{"compound": "Al5P2As2Bi", "space_group": "R3m", "method": "optB88-vdW", "remark": "without LO-TO splitting", "highest zone-center phonon [cm⁻¹]": 427}
{"compound": "BaZnInGa2", "space_group": "Imm2, no. 44", "method": "DFT-PBEsol", "density of states within about 0.2 eV of the Fermi level [states/eV per atom]": 0.363, "shear modulus (Hill average) [GPa]": 30.85, "Young's modulus (Hill average) [GPa]": 77.11, "Drude plasma energy (mean over directions) [eV]": 5.225, "resistivity times mean free path, ρλ (mean over directions) [10⁻¹⁶ Ω m²]": 15.26, "Poisson's ratio (Hill average)": 0.249}
{"compound": "TaTi3CN3", "space_group": "P-6m2, no. 187", "method": "DFT-HSE06", "formation energy [eV per atom]": -1.31}
{"compound": "BaO4", "space_group": "P2/m", "system": "on the lattice of CaO4", "method": "DFT (LDA)", "density of states within about 0.2 eV of the Fermi level [states/eV per atom]": 0.760}
{"compound": "Zr5Hg", "space_group": "P4/mmm, no. 123", "method": "MACE-MPA-0 (machine-learned potential)", "volume [Å³ per atom]": 22.8}
{"compound": "OsSi4As4", "space_group": "P1, no. 1", "method": "optB88-vdW", "computed band gap [eV]": 1.24}
{"compound": "Hf2GeN", "space_group": "P6_3/mmc, no. 194", "method": "DFT-PBEsol", "remark": "without LO-TO splitting", "highest zone-center phonon [cm⁻¹]": 548}
{"compound": "TaWNb2C4", "space_group": "Pmm2, no. 25", "method": "rev-vdW-DF2", "density of states within about 0.2 eV of the Fermi level [states/eV per atom]": 0.663}
{"compound": "B4P2AsSb", "space_group": "Amm2, no. 38", "system": "under an applied pressure of 10 GPa", "method": "DFT-r2SCAN", "longest distance from Sb to its first shell of neighbours [Å]": 2.155, "change in volume [%]": -6.052}
{"compound": "SrCa2SSe2", "space_group": "Immm, no. 71", "system": "-2.4% isotropic strain within the (001) plane", "method": "DFT-PBEsol", "remark": "without LO-TO splitting", "highest zone-center phonon [cm⁻¹]": 256}
{"compound": "Ti3Cu4", "space_group": "I4/mmm", "system": "+2% biaxial strain in the (001) plane", "method": "EAM (force field)", "energy relative to the unstrained cell [meV/atom]": 2.463, "mean in-plane stress, positive in tension [GPa]": 1.413}
{"compound": "N", "space_group": "P63/mmc", "system": "+4.5% uniaxial strain along [11-20]", "method": "HSE06+D3", "computed band gap [eV]": 9.19, "experiment": "N2 (Pa-3): optical gap 8.5 eV (film, 6 K, VUV absorption)"}
{"compound": "Co3NiSi2", "space_group": "P-4m2, no. 115", "method": "r2SCAN+rVV10", "volume [Å³ per atom]": 11.8}
{"compound": "EuLa2Ga3", "space_group": "P4/mmm", "method": "DFT-PBEsol", "remark": "without LO-TO splitting", "highest zone-center phonon [cm⁻¹]": 126}
{"compound": "ZrTiSe3S3", "space_group": "Pm, no. 6", "method": "PET-OMAD-S+D3(BJ) (machine-learned potential)", "formation energy [eV per atom]": -1.14}
{"compound": "LaIn2Ge2", "space_group": "P-3m1, no. 164", "method": "MACE-MPA-0 (machine-learned potential)", "volume [Å³ per atom]": 26.1}